| Formula | Space group | Case | Theory | Result | measured |
|---|---|---|---|---|---|
| SnHgLi2S2Te2 | C2 | - | DFT (r2SCAN) | mean atomic volume 27.6 Å³/atom | - |
| Ni4Co4N | I4/mmm | +1.2% uniaxial strain along [001] | DFT (PBEsol) | calculated band gap Eg 0.00 eV | - |
| PdLaSi2 | Cmcm | +1.5% biaxial strain in the (001) plane | HISS+SOC | calculated band gap Eg 0.00 eV | - |
| Cu2Ag2O3 | I4_1/amd | - | DFT (r2SCAN) | lattice parameter a 5.886 Å; lattice parameter c 10.72 Å; theoretical density 6.993 g cm⁻³; average distance from each atom to its closest neighbor 1.969 Å | a = 5.898, c = 10.714 Å (single crystal, single-crystal X-ray diffraction) |
| Sn3NbSSe7 | P3m1 | - | PBEsol+DMFT | maximum long-time d-shell magnetic moment in the paramagnetic phase 0.283 μ_B; maximum instantaneous local moment of a d shell 1.724 μ_B; quasiparticle mass enhancement 1.212 | - |
| Ga4Al2PSb5 | P3m1 | +2.25% uniaxial strain along [1-100] | HSEsol | calculated band gap Eg 0.21 eV | - |
| Hg2Cd3S4Se | Imm2 | - | DFT (r2SCAN) | calculated band gap Eg 0.00 eV | - |
| CdZn4Se4Te | R3m | +1% biaxial strain in the (0001) plane | hybrid DFT (HSE06) | calculated smallest valence-to-conduction band gap at the same k-point 0.750 eV; strain energy per atom 1.445 meV per atom; average in-plane stress (tensile positive) 1.049 GPa | - |